[GGA-PBEsol] FeCoNi5 in R3m: theoretical band gap = 0.00 eV
[GGA-PBEsol] dolomite MgCaC2O6 in R-3, #148 (remark: without LO-TO splitting): top optical phonon = 1438 cm-1; vs measured: highest zone-centre phonon 1441 cm⁻¹ (295 K, Raman)